First-principles data

formula & space group & system & functional & remark & result & lab value \\
\hline
zinc-blende CdTe & F-43m & - & GGA-PBEsol & doubtful & orientationally averaged electronic relative permittivity ε$_{r}$,∞ 9.388 & electronic permittivity 7.2 (optical dielectric constant) \\
cubic CaTiO3 & Pm-3m & - & GGA-PBE & - & orientationally averaged electronic relative permittivity ε$_{r}$,∞ 6.144; zero-frequency electronic refractive index (directional average) 2.479; n$_{e}$ − n$_{o}$ 0.000 & CaTiO3 (Pnma): electronic permittivity 6 (from n squared); CaTiO3 (perovskite, Pnma): refractive index 2.34 (at 589 nm), size of the birefringence 0.017 (at 589 nm) \\
CuAu-ordered GaAlAs$_{2}$ & - & biaxial ε$_{∥}$ = -2%, (001) plane & GGA-PBE & doubtful & orientationally averaged electronic relative permittivity ε$_{r}$,∞ 11.72; zero-frequency electronic refractive index (directional average) 3.423 & - \\
LaYO3 & P3m1 & +2.4% uniaxial strain along [1-100] & LDA & - & orientationally averaged electronic relative permittivity ε$_{r}$,∞ 4.644; zero-frequency electronic refractive index (directional average) 2.155 & - \\
WMoS$_{2}$Se$_{2}$ & P$\bar{6}$m2 & under biaxial strain of +1% in the (0001) plane, other dimensions fixed & PBE+D3(BJ) & doubtful & orientationally averaged electronic relative permittivity ε$_{r}$,∞ 13.05 & - \\
CsCl & F-43m & - & PBE+D4 & - & orientationally averaged electronic relative permittivity ε$_{r}$,∞ 2.018 & CsCl (Pm-3m): electronic permittivity 2.6 (table mostly at 300 K) \\
orthorhombic perovskite BaTiO$_{3}$ & - & - & GGA-PBE & - & orientationally averaged electronic relative permittivity ε$_{r}$,∞ 5.561; zero-frequency electronic refractive index (directional average) 2.358 & refractive index 2.395 (orthorhombic, at 589 nm, least principal value); BaTiO3 (P4mm): electronic permittivity 5.8 (from n squared) \\
wurtzite ZnTe & P63mc & +1.5% biaxial strain in the (0001) plane & GGA-PBEsol & doubtful & orientationally averaged electronic relative permittivity ε$_{r}$,∞ 8.869; zero-frequency electronic refractive index (directional average) 2.978 & unstrained ZnTe (F-43m): refractive index 2.7 (n_infinity, electronic long-wavelength limit); unstrained ZnTe (zincblende, F-43m): electronic permittivity 7.3 \\
gallium aluminum antimonide GaAlSb$_{2}$ & P$\bar{4}$m2 & - & RPBE & doubtful & orientationally averaged electronic relative permittivity ε$_{r}$,∞ 13.71 & - \\
Cu$_{2}$BrI & R3m & - & GGA-PBEsol & doubtful & orientationally averaged electronic relative permittivity ε$_{r}$,∞ 6.811 & - \\
cobalt aluminum oxide CoAlO$_{3}$ & R$\bar{3}$ & under 6 GPa pressure & GGA-PBEsol & doubtful & orientationally averaged electronic relative permittivity ε$_{r}$,∞ 7.817; zero-frequency electronic refractive index (directional average) 2.796 & - \\
rorisite (CaFCl) & P4/nmm & - & LDA & - & orientationally averaged electronic relative permittivity ε$_{r}$,∞ 3.112; zero-frequency electronic refractive index (directional average) 1.764; n$_{e}$ − n$_{o}$ -0.033 & refractive index 1.668 (rorisite, at 589 nm, in the basal plane) \\
HfSiC$_{2}$ & P6$_{3}$mc & under biaxial strain of +1.6% in the (0001) plane, other dimensions fixed & GGA-PBEsol & doubtful & orientationally averaged electronic relative permittivity ε$_{r}$,∞ 12.48 & - \\
TiSiO$_{4}$ & P$\bar{6}$m2 & - & GGA-PBE & - & orientationally averaged electronic relative permittivity ε$_{r}$,∞ 2.594; zero-frequency electronic refractive index (directional average) 1.611; n$_{e}$ − n$_{o}$ 0.002 & - \\
sodium magnesium arsenide NaMgAs & P4/nmm & - & GGA-PBE & doubtful & orientationally averaged electronic relative permittivity ε$_{r}$,∞ 8.534 & - \\
zinc-blende GaN & F$\bar{4}$3m & +1.5% [001] uniaxial strain & LDA & - & orientationally averaged electronic relative permittivity ε$_{r}$,∞ 6.184; zero-frequency electronic refractive index (directional average) 2.487 & unstrained GaN (zinc blende, F-43m): electronic permittivity 5.35 (single crystal, 300 K); unstrained GaN (zincblende, F-43m): refractive index 2.5 (at 413 nm) \\
InAlN2 & P3m1 & - & GGA-PBEsol & doubtful & orientationally averaged electronic relative permittivity ε$_{r}$,∞ 6.411; zero-frequency electronic refractive index (directional average) 2.532 & - \\
magnesium zinc oxide MgZnO$_{2}$ & R3m & biaxial ε$_{∥}$ = +1.5%, (0001) plane & LDA & - & orientationally averaged electronic relative permittivity ε$_{r}$,∞ 3.968 & - \\
Ca$_{2}$AsCl & P3m1 & biaxial ε$_{∥}$ = +1.5%, (0001) plane & LDA & - & orientationally averaged electronic relative permittivity ε$_{r}$,∞ 5.210 & - \\
moissanite-6H (SiC) & - & input structure in space group P63mc & PBE+D3(BJ) & - & orientationally averaged electronic relative permittivity ε$_{r}$,∞ 7.091; zero-frequency electronic refractive index (directional average) 2.663; n$_{e}$ − n$_{o}$ 0.045 & electronic permittivity 6.7 (6H, 300 K), refractive index 2.67 (α, 6H), size of the birefringence 0.043 (6-layer polytype, at 589 nm, Thibault's sodium-light value) \\
tungsten molybdenum oxide WMoO$_{4}$ & P$\bar{6}$m2 & - & PBE+D3(BJ) & doubtful & orientationally averaged electronic relative permittivity ε$_{r}$,∞ 9.312; zero-frequency electronic refractive index (directional average) 3.052 & - \\
MgZn3O4 & I-42m & -1.5% biaxial strain in the (001) plane & GGA-PBE & doubtful & orientationally averaged electronic relative permittivity ε$_{r}$,∞ 4.325; zero-frequency electronic refractive index (directional average) 2.080 & - \\
wurtzite ZnSe & P63mc & - & GGA-PBEsol & doubtful & orientationally averaged electronic relative permittivity ε$_{r}$,∞ 7.315; zero-frequency electronic refractive index (directional average) 2.705 & ZnSe (F-43m): refractive index 2.44 (in the infrared); ZnSe (zinc blende, F-43m): electronic permittivity 5.75 \\
BeZnSeTe & Pmm2 & under biaxial strain of +3.6% in the (100) plane, other dimensions fixed & PBE+D3(BJ) & doubtful & orientationally averaged electronic relative permittivity ε$_{r}$,∞ 6.841 & - \\
SnGe$_{2}$Si$_{3}$N$_{8}$ & C2/m & +2.4% [100] uniaxial strain & GGA-PBEsol & doubtful & orientationally averaged electronic relative permittivity ε$_{r}$,∞ 6.378 & - \\
elpasolite Cs$_{2}$NaYCl$_{6}$ & - & - & GGA-PBE & - & orientationally averaged electronic relative permittivity ε$_{r}$,∞ 2.692; zero-frequency electronic refractive index (directional average) 1.641; n$_{e}$ − n$_{o}$ 0.000 & - \\
scandium gallium aluminum nitride ScGaAlN$_{3}$ & P3m1 & - & r²SCAN & - & orientationally averaged electronic relative permittivity ε$_{r}$,∞ 5.494 & - \\
Cs$_{2}$Rb$_{2}$Cl$_{3}$Br & P4mm & - & r²SCAN & - & orientationally averaged electronic relative permittivity ε$_{r}$,∞ 2.599 & - \\
antiperovskite Na$_{3}$OCl & - & biaxial ε$_{∥}$ = -2%, (001) plane & LDA & - & orientationally averaged electronic relative permittivity ε$_{r}$,∞ 2.971; zero-frequency electronic refractive index (directional average) 1.724; n$_{e}$ − n$_{o}$ 0.006 & - \\
Al$_{3}$As$_{2}$Sb & I$\bar{4}$m2 & - & GGA-PBEsol & doubtful & orientationally averaged electronic relative permittivity ε$_{r}$,∞ 10.64; zero-frequency electronic refractive index (directional average) 3.262 & - \\
orthorhombic SiS2 & Ibam & +2.4% biaxial strain in the (001) plane & PBE+D2 & - & orientationally averaged electronic relative permittivity ε$_{r}$,∞ 4.028; zero-frequency electronic refractive index (directional average) 2.007 & - \\
TiSiC$_{2}$ & P3m1 & biaxial ε$_{∥}$ = -1%, (0001) plane & GGA-PBE & doubtful & orientationally averaged electronic relative permittivity ε$_{r}$,∞ 14.20 & - \\